Sn2ZrSiO6 (R3) by r2SCAN+rVV10 (remark: doubtful: two programs disagree under rVV10) -> lattice constant c 20.40 Å
M-type lutetium tantalate (C2/c), ε_biax = -2.4% in the (001) plane, all other strains zero by PET-MAD-S 1.6 (machine-learned potential) -> E(ε) − E(0) 16.52 meV atom⁻¹, avg. in-plane stress (+ = tension) -9.982 GPa
ordered Sc0.25In0.25Al0.5N (P-4m2), under 10 GPa by r2SCAN+rVV10 -> volume 11.9 Å³/atom
chalcopyrite zinc tin phosphide, biaxial ε∥ = +0.8%, (100) plane by PBEsol -> calculated smallest direct gap 0.702 eV [experiment: unstrained ZnSnP2 (chalcopyrite, I-42d): band gap = 1.64 eV (photoelectrochemical measurement)]
CsSiTe3 (P-1) by r2SCAN+D3(BJ) (remark: doubtful) -> electron effective mass 0.55 m₀
SnB2O3H2 (P31m) by rVV10 -> elastic tensor component C13 12.54 GPa, elastic tensor component C33 47.10 GPa, elastic tensor component C44 19.82 GPa, Hill-averaged Poisson ratio 0.196
ordered BaHf0.5Ti0.5RhP2 (C222) by HSE06 -> K0 80 GPa
NaBiSeTe (R3m) by r2SCAN -> electron effective mass 0.18 m₀
Ni2CuZn5 (I4/mmm) by r2SCAN -> cell length a 5.276 Å, lattice constant c 7.059 Å, crystal density 8.584 g/cm³, mean distance to the closest neighbouring atom 2.568 Å
magnesium titanate (Cmcm) by DD-r2SCANH+SOC -> calculated smallest direct gap 4.282 eV [experiment: MgTiO3 (R-3): band gap = 3.7 eV (298 K)]
Ga3In2Bi3Sb2 (C2) by PET-OMat-S (machine-learned potential) -> isotropic shear modulus μ (Hill approximation) 18.97 GPa, VRH Young's modulus 48.15 GPa, maximum phonon frequency at Γ (simulation cell) 187.6 cm^-1, Hill-averaged Poisson ratio 0.270, vL (polycrystal) 3.096 km/s, S-wave velocity of the polycrystalline material 1.739 km/s
Ti3VMo2Ru2N4 (C2) by PET-MAD-S 1.6 (machine-learned potential) -> K0 210 GPa
CMo2 (P-3m1) by PBEsol -> N(E) within ~0.4 eV of EF 0.520 states/eV per atom, maximum phonon frequency at Γ (simulation cell) 676.1 cm^-1
lithium gallium telluride (P3m1), constrained to the LiAlTe2 lattice by r2SCAN (remark: doubtful: the gap is so narrow that the bands may be crossed or inverted) -> calculated smallest direct gap 0.689 eV [experiment: unstrained LiGaTe2 (chalcopyrite, I-42d): band gap = 2.31 eV]
Ga7P2As2Sb3 (I-4m2) by r2SCAN -> crystal density 5.162 g/cm³, mean distance to the closest neighbouring atom 2.486 Å, cell length a 4.108 Å, lattice constant c 40.60 Å, average distance from the Ga site to its 4 nearest neighbors 2.517 Å
Mg5CdTe6 (Pm) by PBEsol+D3(BJ) -> formation energy -0.66 eV atom⁻¹
Zr4Au (I4/mmm) by r2SCAN -> crystal density 8.531 g/cm³, mean distance to the closest neighbouring atom 3.060 Å, cell length a 3.228 Å, lattice constant c 21.00 Å, average distance from the Au site to its 12 nearest neighbors 3.064 Å
Ca3VO4 (P2/c) by SevenNet-l3i5 (machine-learned potential) -> lowest Γ-point phonon frequency excluding acoustic modes (imaginary reported as negative) 155.2 cm^-1
CsLiZnF6 (P312), [11-20]–[1-100] shear strain: +1.5% by r2SCAN+SOC -> calculated band gap 0.00 eV
Cs2SrPb2Se4 (C2/m) by r2SCAN -> cell length a 19.09 Å, length of lattice vector b 4.357 Å, lattice constant c 9.075 Å, crystal density 5.388 g/cm³, mean distance to the closest neighbouring atom 2.994 Å, lattice angle β of the conventional cell 117.7 degrees
ScAl2N3 (I-4m2), at 2.5 GPa by PET-OMAD-S (machine-learned potential) -> volume 11.5 Å³/atom
FrLuO2 (P63/mmc) by HSE06 -> electron effective mass 0.38 m₀
ordered Ga0.2Al0.8P (I-4m2) by LDA (remark: doubtful) -> electron effective mass 0.33 m₀
ordered Al1.5In0.5S3 (Cm), biaxial ε∥ = +3%, (001) plane by PBEsol -> calculated band gap 2.45 eV
TiPdAuIn (F-43m) by LDA -> volume 16.5 Å³/atom
TaO2H (R3m) by HSE06+D3 -> calculated band gap 4.64 eV
Na2InLaIBr5 (P1) by HSE06 -> calculated band gap 3.99 eV
TaPt3Zn2 (P4/mmm), constrained to the VPt3Zn2 lattice by r2SCAN -> mean distance to the closest neighbouring atom 2.658 Å, average distance from the Ta site to its 12 nearest neighbors 2.779 Å
GaAlNP (Cc) by r2SCAN -> formation energy -0.74 eV atom⁻¹
GaAlSe3 (Cmc21) by r2SCAN+D3(BJ) -> cell length a 3.778 Å, length of lattice vector b 19.52 Å, lattice constant c 6.180 Å, crystal density 4.861 g/cm³, mean distance to the closest neighbouring atom 2.410 Å, average bond length from Se to its 3 closest atoms 2.494 Å
Ba4H4AtCl3 (I4mm) by optB88-vdW -> volume 25.5 Å³/atom
LaBiRuAlO6 (R3) by LDA (remark: doubtful: it includes the strain energy of another functional's geometry) -> formation energy -2.49 eV atom⁻¹